{"formula": "InI3", "case": "2D sheet", "xc": "GGA-PBE", "lowest optical phonon frequency at Γ (imaginary shown as negative) [1/cm]": 35.08}
{"formula": "HfTaWC3", "sg": "C2/c", "xc": "optB88-vdW", "calculated band gap [eV]": 0.0}
{"formula": "rhombohedral Cr7PbO12", "sg": "R-3, No. 148", "xc": "PBE+U", "lattice parameter a [Å]": 10.45, "c lattice constant [Å]": 6.679}
{"formula": "orthorhombic GeSi2", "sg": "Imma, No. 74", "case": "3 GPa", "xc": "DFT-LDA", "harmonic average of the effective mass of holes over crystal directions [m_e]": 0.187}
{"formula": "argutite (GeO2)", "xc": "HSEsol", "calculated band gap [eV]": 3.2, "experiment": "band gap = 4.68 eV (rutile, 10 K, optical absorption)"}
{"formula": "rhombohedral YIn3O6", "sg": "R3, No. 146", "xc": "HSE06@PBE", "calculated minimum direct energy gap [eV]": 3.581}
{"formula": "WZ AlAs", "xc": "r²SCAN", "polycrystalline transverse sound velocity [km s⁻¹]": 3.449, "Debye temperature from elastic constants [K]": 402.0, "experiment": "AlAs (sphalerite, F-43m): Debye temperature = 417 K"}
{"formula": "tetragonal BaAl4", "sg": "I4/mmm, No. 139", "case": "-3% (100) biaxial strain", "xc": "PET-MAD-S 1.6 (machine-learned potential)", "atomic volume [A^3/atom]": 23}
{"formula": "tetragonal Co2Rh", "sg": "I4/mcm, No. 140", "xc": "GGA-PBE", "electronic density of states near the Fermi level (within about 0.2 eV) [states/eV per atom]": 1.192, "spin polarization P close to the Fermi level [%]": -36.36, "largest local spin magnetic moment μ_spin [Bohr magnetons]": 1.778}
{"formula": "LiCuAl2", "sg": "Fm-3m", "xc": "PET-OMAD-S (machine-learned potential)", "atomic volume [A^3/atom]": 13}
{"formula": "tetragonal Ge2SiC", "sg": "P-4m2, No. 115", "case": "+1% (100) biaxial strain", "xc": "GFN1-xTB (tight binding)", "calculated band gap [eV]": 0.0}
{"formula": "monoclinic Sn2GeSi3N8", "sg": "Pm, No. 6", "case": "+2.25% (001) biaxial strain, out-of-plane dimension fixed", "xc": "GGA-PBEsol", "electron band mass [m_e]": 0.29}